First-principles data

compound & space group & theory & remark & result & observed \\
\hline
CaGa₂ & P6₃/mmc, No. 194 & isotropic Eliashberg theory in PBEsol & - & superconducting critical temperature Tc from the isotropic Eliashberg equations 0.0 K & - \\
NaBe2As2 & P-3m1 & r²SCAN+rVV10 & - & width of the transparency window above the lowest plasmon 0.00 eV; width of the photon-energy interval showing hyperbolic behaviour 0.62 eV; C* value in CIELAB colour space 42; L* 70; a* value 16; yellowness (b*) 39 & - \\
wurtzite-stannite Cu₂HgSiSe₄ & - & DFT-r2SCAN & - & calculated bandgap energy 0.3 eV & - \\
LiMoN₂ & R3m, No. 160 & DFT-r2SCAN & the magnetic order is undecided & maximum local magnetic moment 0.10 μ_B; saturation magnetisation μ_0M_s 0.08 T; abs(P(EF)) 29 %; energy gain of the FM state over the most stable alternative spin configuration 3 meV per magnetic atom & - \\
RbAu & Pnma & DFT-HSE06 & - & calculated bandgap energy 0.8 eV & - \\
KNaO & P4/nmm, No. 129 & r²SCAN+rVV10 & - & calculated bandgap energy 3.1 eV & - \\
ordered W₀.₅Mo₀.₅S₂ & P-6m2, No. 187 & HSE06+D3 & - & calculated bandgap energy 1.2 eV & W0.5Mo0.5S2 (alloy, P63/mmc): band gap 1.4 eV (photoluminescence at ambient conditions) \\
LiSrTl₂ & Fm-3m, No. 225 & DFT-r2SCAN & - & net magnetization 0.0 μB/atom & - \\
ScAlF₆ & P312, No. 149 & DFT-r2SCAN & - & ΔEf -4.0 eV/atom & - \\
TlAlO₂ & I-42d, No. 122 & DFT-HSE06 & - & calculated bandgap energy 3.6 eV & - \\
KNbO3 & C2/m & DFT-HSE06 & - & calculated bandgap energy 4.5 eV & - \\
CaSmCuCoO₆ & Cm, No. 8 & DFT-r2SCAN & - & ρ 6.42 g/cm^3; signed distance to the hull of all other phases (positive above) 124 meV/atom & - \\
K₂Ca(CO₃)₂ & R-3m, No. 166 & DFT-r2SCAN & - & ρ 2.63 g/cm^3; signed distance to the hull of all other phases (positive above) -18 meV/atom; cohesive energy per atom 5.45 eV/atom & density 2.61 g/cm³ (buetschliite) \\
CsNa₂HSe₂ & I4mm, No. 107 & at 0 K, r²SCAN & - & maximum rij^S 21.21 pm/V; maximum n³r (clamped) 204.6 pm/V; maximum clamped electro-optic figure of merit n³r/ε (ε along the field) 16.62 pm/V & - \\
K₂Sn₃S₆ & C2/m, No. 12 & r²SCAN+rVV10 & - & signed distance to the hull of all other phases (positive above) 45 meV/atom & - \\
LiAl₂ & I4/mmm, No. 139 & DFT-PBEsol & - & calculated bandgap energy 0.0 eV & - \\
KAu₅Cd₄ & P4/mmm, No. 123 & DFT-r2SCAN & - & ρ 11.63 g/cm^3; cohesive energy per atom 2.41 eV/atom; density of states at the Fermi level 0.26 per eV per atom & - \\
KBiNb₂O₇ & P1, No. 1 & DFT-HSE06 & - & calculated direct band gap 4.15 eV; calculated energy gap including spin-orbit interaction 3.99 eV; ρ 5.45 g/cm^3; signed distance to the hull of all other phases (positive above) 10 meV/atom & - \\
SrRhIr & Imma, No. 74 & anisotropic Eliashberg theory in PBEsol & - & Tc (aniso. Eliashberg) 13.2 K & - \\
MgRh2Si2 & I4/mmm & DFT-r2SCAN & - & net magnetization 0.0 μB/atom & - \\
bismuth sulfochloride & Pnma, No. 62 & DFT-r2SCAN & - & ΔEf -0.8 eV/atom & formation enthalpy -207.5 kJ/mol (powder, 298 K, decomposition pressure measurements) \\
Hf₂TiN₂Cl₂ & R3m, No. 160 & r²SCAN+rVV10 & - & ΔEf -1.8 eV/atom & - \\
β-GaO(OH) & Pmn21 & r²SCAN+D4 & - & volume 8 Å³ per atom & GaO(OH) (Pnma): volume 8.19 Å³/atom (diffraction) \\
Li₂BC & R-3m, No. 166 & r²SCAN+rVV10 & - & ρ 1.53 g/cm^3; signed distance to the hull of all other phases (positive above) 17 meV/atom; cohesive energy per atom 4.63 eV/atom; density of states at the Fermi level 0.13 per eV per atom & - \\